With PBEsol, we obtain for Ni3Pt5Si8Ge8 [I4/mmm] a mean atomic volume of 15.9 Å3/atom. Calculations on monoclinic BiSn₃In₄Au₄ [No. 6] with PET-MAD-S 1.6 (machine-learned potential) yield a mean atomic volume of 24.9 Å3/atom. With r2SCAN, we obtain for tetragonal Ti₂Sm₂O₅S₂ [No. 139] a mean atomic volume of 15.3 Å3/atom. Measurements on it find a volume of 15.22 Å³/atom (diffraction). Calculations on hexagonal Sn₂FeZr₃Hf₃ [No. 189] with HSE06 yield a mean atomic volume of 21.0 Å3/atom. Calculations on hexagonal Al₃PdZr₂ [No. 194] with EAM (force field) (remark: doubtful: it relaxed to a cell whose proportions differ from the given one's by over 8%) yield a mean atomic volume of 18.3 Å3/atom. With PBEsol, we obtain for monoclinic B₈C₄SeS₃ [No. 5] a mean atomic volume of 9.0 Å3/atom. With MACE-MPA-0 (machine-learned potential), we obtain for monoclinic Ba₂C₂Br [No. 15] a mean atomic volume of 28.0 Å3/atom. Calculations on orthorhombic ordered ScTe₀.₃₇₅Se₀.₆₂₅ [No. 44] with PET-MAD-S 1.6 (machine-learned potential) yield a mean atomic volume of 22.3 Å3/atom. With r2SCAN, we obtain for orthorhombic Ga₄AuAgLa₂ [No. 38] a mean atomic volume of 21.2 Å3/atom. Calculations on cubic BeMn₃Se₄ [No. 215] with SevenNet-l3i5 (machine-learned potential) (remark: not the ground state) yield a mean atomic volume of 23.9 Å3/atom. Calculations on hexagonal ScYCSe [No. 186] with PBEsol yield a mean atomic volume of 17.7 Å3/atom. With PBEsol, we obtain for CdCN2 [C2/m] a mean atomic volume of 13.1 Å3/atom. Experiment gives CdCN2 (R-3m) a volume of 13.10 Å³/atom (diffraction). Calculations on HfS2Cl2 [C2/m] with HSE06+D3 yield a mean atomic volume of 23.6 Å3/atom. With r2SCAN, we obtain for orthorhombic BiSn₅Mg₆ [No. 71] a mean atomic volume of 24.0 Å3/atom. With SevenNet-0 (machine-learned potential), we obtain for tetragonal Ta₃Si [No. 82] a mean atomic volume of 17.0 Å3/atom. With r2SCAN, we obtain for rhombohedral WTe₃O₁₂ [No. 148] a mean atomic volume of 11.8 Å3/atom. Calculations on trigonal CuSrO₆I [No. 149] with SevenNet-l3i5 (machine-learned potential) yield a mean atomic volume of 14.2 Å3/atom. Calculations on tetragonal ZnAu₂Ni [No. 99] with PBEsol yield a mean atomic volume of 14.3 Å3/atom. Calculations on MnGe2 [I4/mcm] with MACE-MPA-0 (machine-learned potential) yield a mean atomic volume of 15.3 Å3/atom. Calculations on monoclinic AgLaCaSe₃ [No. 11] with MACE-MPA-0 (machine-learned potential) yield a mean atomic volume of 27.4 Å3/atom. Calculations on Sr5S4Se [C2/m] with MACE-MPA-0 (machine-learned potential) yield a mean atomic volume of 28.5 Å3/atom. Calculations on monoclinic BiCd₂NaKSb [No. 8] with r2SCAN yield a mean atomic volume of 30.8 Å3/atom. Calculations on MgCdZn2Te4 [P3m1] with PET-MAD-S 1.6 (machine-learned potential) yield a mean atomic volume of 31.4 Å3/atom. Calculations on monoclinic Ir₅Co₃Ru₄ [No. 5] with PBEsol yield a mean atomic volume of 12.9 Å3/atom. Calculations on tetragonal CuRh [No. 141] with SevenNet-l3i5 (machine-learned potential) yield a mean atomic volume of 13.1 Å3/atom. With PBEsol, we obtain for HfNbIn [I4mm] a mean atomic volume of 19.9 Å3/atom. With HSE06, we obtain for monoclinic Cu₂NiCo₃ [No. 6] a mean atomic volume of 12.1 Å3/atom. With HSE06, we obtain for rhombohedral SbInO₃ [No. 161] (remark: doubtful) a mean atomic volume of 15.9 Å3/atom. With HSE06, we obtain for hexagonal Zn₄Rh₆SrBa [No. 191] a mean atomic volume of 17.8 Å3/atom. With PBEsol, we obtain for orthorhombic PdNbSi [No. 62] a mean atomic volume of 14.8 Å3/atom. Calculations on SnSi2Ge3C2 [Pmm2] with PBEsol yield a mean atomic volume of 15.9 Å3/atom. Calculations on monoclinic Hf₆C₅O [No. 12] with PBEsol yield a mean atomic volume of 12.1 Å3/atom.